crystal	space group	theory	V/N [Å³ per atom]	measured
NiAuIn2	P-3m1	r2SCAN meta-GGA	19.7	-
BaBAsO5	P3121	r2SCAN+rVV10	13.6	BaBAsO5 (P31): volume 13.54 Å³/atom (diffraction)